We ran DFT (r2SCAN) on ScTeSe (Cmcm, no. 63) and found that its atomic volume is 27.1 Å3/atom. We ran DFT (r2SCAN) on intermetallic PdPb2 (I4/mcm, no. 140) and found that its atomic volume is 23.6 Å3/atom. Experiment gives it a volume of 22.95 Å³/atom (diffraction). We ran DFT (r2SCAN) on TiCo4Ni (F-43m) (remark: doubtful) and found that its atomic volume is 11.8 Å3/atom. When Rb6TeSF2 (Fm-3m, no. 225) is calculated with PET-MAD-S 1.6+D3(BJ) (machine-learned potential), the atomic volume is 30.9 Å3/atom.